Computed values

- orthorhombic AuCuSn₈ (C222, orthorhombic), under uniaxial strain of +0.8% in the [010] direction: PBE (remark: doubtful) density of states within about 0.2 eV of the Fermi level 0.487 states/eV per atom
- cubic Li₂RhIn (F4̄3m, cubic): PBEsol volume 15.1 Å³/atom
- La2Co2O3Se2 (I4/mmm), spins ferromagnetic: LDA density of states within about 0.2 eV of the Fermi level 0.734 states/eV per atom, spin polarisation near the Fermi level -18.95 %, largest spin moment on one atom 1.943 μB [measured: La2Co2O3Se2 (I4/mmm): ordered moment = 3.29 μB (for Co, neutron powder diffraction)]
- B-niobia: MACE-MPA-0 (machine-learned potential) volume 12.8 Å³/atom [measured: volume = 11.91 Å³/atom (diffraction)]
- NbAg (Pmma), on the lattice of NbRh: r2SCAN density of states within about 0.2 eV of the Fermi level 0.630 states/eV per atom, mean Fermi velocity 5.003 10⁵ m/s
- cubic K₂TaNbO₆ (Fm3̄m, cubic), at p = 5 GPa: LDA (remark: without LO-TO splitting) highest zone-center phonon 964 cm-1
- monoclinic HfZrSe₂Te₂ (Pm, monoclinic), -2.4% [001] uniaxial strain, lateral dimensions fixed: PBE+D3(BJ) density of states within about 0.2 eV of the Fermi level 0.234 states/eV per atom, energy relative to the unstrained cell 4.733 meV/atom, uniaxial stress, positive in tension -2.299 GPa
- cubic perovskite KMgF3 (Pm-3m), +3.6% biaxial strain in the (001) plane: PBE (remark: without LO-TO splitting) highest zone-center phonon 491 cm-1 [measured: unstrained KMgF3 (Pm-3m): highest zone-centre phonon = 456.7 cm⁻¹ (single crystal, infrared reflectivity at room temperature)]
- cubic cobalt monoaluminide (P2₁3, cubic), under uniaxial strain of +0.5% in the [001] direction: PBE energy relative to the unstrained cell 0.270 meV/atom, uniaxial stress, positive in tension 1.228 GPa
- orthorhombic KAuS (Cmcm, orthorhombic), under uniaxial strain of -2.4% in the [001] direction: GW (G0W0@PBE) calculated smallest direct gap 3.360 eV
- tetragonal Pb₂SnNbO₆ (P4/mmm, tetragonal): SevenNet-l3i5 (machine-learned potential) volume 14.0 Å³/atom
- monoclinic niobyl phosphate (C2/c, monoclinic): PBEsol electron effective mass 0.85 m_e
- orthorhombic Cd₂WC₂ (Imm2, orthorhombic): MACE-MPA-0 (machine-learned potential) (remark: doubtful: it relaxed to a cell whose proportions differ from the given one's by over 8%) volume 18.5 Å³/atom
- rhombohedral RuRh (R3̄m, rhombohedral), ε_biax = -0.75% in the (112̄0) plane: revTPSS (remark: doubtful: the average over energy may be far from the value at the Fermi level itself, and can even change the other way) density of states within about 0.2 eV of the Fermi level 0.992 states/eV per atom
- tetragonal CdNaO₂ (P4/mmm, tetragonal): PBEsol lowest optical phonon at the zone centre (negative if imaginary) 140.1 cm⁻¹
- trigonal CrMoCN (P3m1, trigonal), ε_biax = +1% in the (0001) plane: PBEsol strain normal to the (0001) plane -1.059 %
- trigonal AuCrTe₂ (P3̄m1, trigonal), ε_biax = +1% in the (112̄0) plane: PET-OMat-S (machine-learned potential) energy relative to the unstrained cell 1.029 meV/atom, mean in-plane stress, positive in tension 0.697 GPa
- FePtPdNi (Pmmm), -4.5% biaxial strain in the (010) plane: EAM (force field) energy relative to the unstrained cell 35.27 meV/atom, mean in-plane stress, positive in tension -10.61 GPa
- GaAlO3 (R3c): PBE lattice constant a 4.937 Å, lattice constant c 13.34 Å, density 5.120 g/cm³, mean distance to the nearest neighbour 1.901 Å, shortest distance from Ga to its first shell of neighbours 1.937 Å, longest distance from Ga to its first shell of neighbours 2.118 Å
- InAlO3 (Pm-3m): revTPSS density of states within about 0.2 eV of the Fermi level 0.221 states/eV per atom
- CaV9Rh (P63/mmc): PBE largest spin moment on one atom 0.000 μB
- rhombohedral Sc₂SeTe₂ (R3m, rhombohedral): LDA (remark: doubtful: it includes the strain energy of another functional's geometry) formation energy -1.34 eV/atom
- GaAlAsSb (R3m), +0.8% biaxial strain in the (0001) plane: PBE energy relative to the unstrained cell 1.323 meV/atom, mean in-plane stress, positive in tension 0.979 GPa
- orthorhombic Zr₂O₃Se (Pmm2, orthorhombic): PBE lattice constant a 3.988 Å, lattice constant b 7.263 Å, lattice constant c 7.587 Å, density 4.676 g/cm³, mean distance to the nearest neighbour 2.127 Å